Within LDA, InGaO3 (space group R3c) is found to have a c33 of 252.9 GPa, a c44 of 73.67 GPa, a Hill-averaged Poisson ratio of 0.314, a polycrystalline P-wave velocity of 6.483 km s⁻¹, an isotropic aggregate VS of 3.378 km s⁻¹ and a Debye temperature from elastic wave velocities of 510.0 K. PbGe3 (space group P-4m2) was studied in LDA, where its c33 equals 91.58 GPa, its c44 equals 43.05 GPa, its Hill-averaged Poisson ratio equals 0.243, its polycrystalline P-wave velocity equals 3.867 km s⁻¹, its isotropic aggregate VS equals 2.254 km s⁻¹ and its Debye temperature from elastic wave velocities equals 253.2 K. Within PBE+D3(BJ), WNbS2Se2 (space group P3m1) is found to have a c33 of 70.16 GPa, a c44 of 11.77 GPa and a Hill-averaged Poisson ratio of 0.259. ruthenium dioxide (RuO2) (space group P4_2/mnm) was studied in PBE, where its c33 equals 527.0 GPa and its c44 equals 112.8 GPa. Experiment gives BaTiO3 (P4mm) a Poisson's ratio of 0.3 (ceramic, poled, 5.55 g/cm3), a longitudinal speed of sound of 5.65 km/s (density 5.5 g/cm3) and a transverse speed of sound of 3160 m/s (298 K, poled ceramic, constant D (piezoelectrically stiffened)). hexagonal BaTiO3 (space group P63/mmc) was studied in PBEsol, where its c33 equals 312.6 GPa, its c44 equals 65.29 GPa, its Hill-averaged Poisson ratio equals 0.275, its polycrystalline P-wave velocity equals 6.650 km s⁻¹, its isotropic aggregate VS equals 3.703 km s⁻¹ and its Debye temperature from elastic wave velocities equals 522.7 K. Within PBE+D3(BJ), HfSnS4 (space group P-3m1) (in the unit cell of HfSnSe4) is found to have a c33 of 7.46 GPa and a c44 of 5.49 GPa. Within PBEsol, Sc2InN3 (space group I4/mmm) is found to have a c33 of 336.9 GPa, a c44 of 137.3 GPa, a Hill-averaged Poisson ratio of 0.229, a polycrystalline P-wave velocity of 8.015 km s⁻¹, an isotropic aggregate VS of 4.751 km s⁻¹ and a Debye temperature from elastic wave velocities of 690.3 K. Within PBE+D3(BJ), ReSSe (space group P-3m1) is found to have a c33 of 73.96 GPa, a c44 of 18.36 GPa and a Hill-averaged Poisson ratio of 0.266. Within PBEsol, ZrSiC2 (space group P6_3mc) is found to have a c33 of 251.2 GPa, a c44 of 17.79 GPa and a direction-averaged hole mass mh (harmonic mean) of 0.203 m₀. InGaN2 (space group P3m1) was studied in PBEsol, where its c33 equals 309.4 GPa and its c44 equals 59.81 GPa. Within PBEsol, ScAlN2 (space group P4/mmm) is found to have a c33 of 404.9 GPa and a c44 of 201.4 GPa. SiGe (space group P6_3/mmc) (in the unit cell of SiSn) was studied in PBEsol, where its c33 equals 48.14 GPa, its c44 equals 15.08 GPa, its Hill-averaged Poisson ratio equals 0.240, its polycrystalline P-wave velocity equals 3.454 km s⁻¹, its isotropic aggregate VS equals 2.020 km s⁻¹ and its Debye temperature from elastic wave velocities equals 238.2 K. GeSi2 (space group P-3m1) was studied in PBE, where its c33 equals 170.4 GPa and its c44 equals 51.72 GPa. MgZnO2 (space group P3m1) was studied in r2SCAN, where its c33 equals 180.5 GPa, its c44 equals 47.12 GPa, its Hill-averaged Poisson ratio equals 0.348, its polycrystalline P-wave velocity equals 6.811 km s⁻¹, its isotropic aggregate VS equals 3.291 km s⁻¹ and its Debye temperature from elastic wave velocities equals 483.6 K. Within PBEsol, AuAgI2 (space group R3m) is found to have a c33 of 51.51 GPa, a c44 of 5.45 GPa, a Hill-averaged Poisson ratio of 0.420, a polycrystalline P-wave velocity of 2.635 km s⁻¹, an isotropic aggregate VS of 0.980 km s⁻¹ and a Debye temperature from elastic wave velocities of 102.8 K. Within PBE, Ga2PAs (space group P-4m2) is found to have a c33 of 111.3 GPa, a c44 of 57.05 GPa, a Hill-averaged Poisson ratio of 0.228, a HV (empirical estimate) of 6.902 GPa, a polycrystalline P-wave velocity of 5.319 km s⁻¹ and an isotropic aggregate VS of 3.159 km s⁻¹. Within rVV10, WMoSe4 (space group P-6m2) is found to have a c33 of 55.50 GPa, a c44 of 14.11 GPa and a Hill-averaged Poisson ratio of 0.236. Zn2HfSnO6 (space group R3) was studied in PBE, where its c33 equals 180.6 GPa, its c44 equals 71.38 GPa, its Hill-averaged Poisson ratio equals 0.245, its polycrystalline P-wave velocity equals 5.517 km s⁻¹, its isotropic aggregate VS equals 3.204 km s⁻¹ and its Debye temperature from elastic wave velocities equals 464.2 K. In5P3As2 (space group I-4m2) was studied in r2SCAN, where its c33 equals 91.59 GPa, its c44 equals 42.47 GPa, its Hill-averaged Poisson ratio equals 0.285, its HV (empirical estimate) equals 4.832 GPa, its polycrystalline P-wave velocity equals 4.589 km s⁻¹ and its isotropic aggregate VS equals 2.515 km s⁻¹. Within rVV10, copper(II) iodide (CuI2) (space group P4_2/nmc) is found to have a c33 of 24.82 GPa, a c44 of 9.70 GPa and a Hill-averaged Poisson ratio of 0.361. Within GFN1-xTB (tight binding), GeSi3C4 (space group P3m1) is found to have a c33 of 425.9 GPa and a c44 of 107.8 GPa. WSiC2 (space group P3m1) was studied in PBEsol, where its c33 equals 513.5 GPa and its c44 equals 50.85 GPa. Within PBE, C7Si (space group P3m1) is found to have a c33 of 972.4 GPa, a c44 of 285.3 GPa, a Hill-averaged Poisson ratio of 0.124, a HV (empirical estimate) of 50.43 GPa, a polycrystalline P-wave velocity of 15.16 km s⁻¹ and an isotropic aggregate VS of 9.930 km s⁻¹. YInN2 (space group P4/mmm) was studied in LDA, where its c33 equals 317.8 GPa and its c44 equals 107.6 GPa. InGaS2 (space group P4/mmm) was studied in LDA, where its c33 equals 132.7 GPa, its c44 equals 23.56 GPa, its Hill-averaged Poisson ratio equals 0.334, its polycrystalline P-wave velocity equals 4.634 km s⁻¹, its isotropic aggregate VS equals 2.313 km s⁻¹ and its Debye temperature from elastic wave velocities equals 288.1 K. Measurements on AlSb (F-43m) find a Knoop hardness of 4 GPa, a longitudinal speed of sound of 4.85 km/s (298 K) and a transverse speed of sound of 2.84 km/s. Measurements on AlSb (zincblende, F-43m) find a Poisson's ratio of 0.33. Within LDA, wurtzite aluminum antimonide (space group P6_3mc) is found to have a c33 of 119.0 GPa, a c44 of 25.25 GPa, a Hill-averaged Poisson ratio of 0.265, a HV (empirical estimate) of 4.749 GPa, a polycrystalline P-wave velocity of 4.755 km s⁻¹ and an isotropic aggregate VS of 2.688 km s⁻¹. Ga2AlSb3 (space group I-4m2) was studied in WC, where its c33 equals 81.61 GPa and its c44 equals 38.44 GPa. TaS4 (space group P4/mcc) was studied in PBEsol, where its c33 equals 181.3 GPa, its c44 equals 43.20 GPa, its Hill-averaged Poisson ratio equals 0.203, its polycrystalline P-wave velocity equals 5.158 km s⁻¹, its isotropic aggregate VS equals 3.150 km s⁻¹ and its Debye temperature from elastic wave velocities equals 393.8 K. Experimentally, CdSe (P63mc) has a C33 of 83.6 GPa (hexagonal), a C44 of 13.4 GPa, a Poisson's ratio of 0.37, a longitudinal speed of sound of 3.63 km/s, a transverse speed of sound of 1.54 km/s (single crystal, 300 K, piezoelectrically active shear mode) and a Debye temperature of 180 K. Within PBE, wurtzite cadmium selenide (space group P6_3mc) is found to have a c33 of 74.59 GPa, a c44 of 12.71 GPa, a Hill-averaged Poisson ratio of 0.353, a polycrystalline P-wave velocity of 3.501 km s⁻¹, an isotropic aggregate VS of 1.669 km s⁻¹ and a Debye temperature from elastic wave velocities of 179.8 K. Experimentally, SiO2 (P42/mnm) has a C33 of 776 GPa (stishovite (rutile structure), 298 K) and a C44 of 252 GPa (stishovite (rutile structure), 298 K). stishovite (SiO2) (space group P42/mnm) was studied in PBEsol, where its c33 equals 716.3 GPa and its c44 equals 241.6 GPa. Within r2SCAN, MgSnAs2 (space group I-42d) (in the unit cell of MgGeAs2) is found to have a c33 of 89.43 GPa, a c44 of 35.51 GPa, a Hill-averaged Poisson ratio of 0.384, a polycrystalline P-wave velocity of 4.795 km s⁻¹, an isotropic aggregate VS of 2.083 km s⁻¹ and a Debye temperature from elastic wave velocities of 240.7 K. Within PBE+D3(BJ), InSbCl3I3 (space group P3) is found to have a c33 of 15.30 GPa, a c44 of 2.91 GPa and a Hill-averaged Poisson ratio of 0.277.